According to r²SCAN+rVV10, a 2D sheet of r-BN [R3m] (2-layer slab) has a calculated band gap of 5.07 eV. Measurements on BN (R3m) find an optical gap of 6.15 eV (film, 1 layer, 4 K, deep-UV reflectance contrast). According to PBEsol, Cl substituting for Se in Mg4TeSe3 [P-43m] (1 in 12) has a lattice parameter along the a axis of 6.069 Å, an average nearest-neighbor distance at the 4-coordinate dopant site of 2.676 Å and a relative change in volume per atom of 0.353 %. At the LDA level, the (110) surface of Fe2CoNi [P4/mmm] (6.8 Å film) shows a surface energy of 3.17 J/m². According to PBE, a 2D sheet of HAlSO has an ionization energy of 5.73 eV.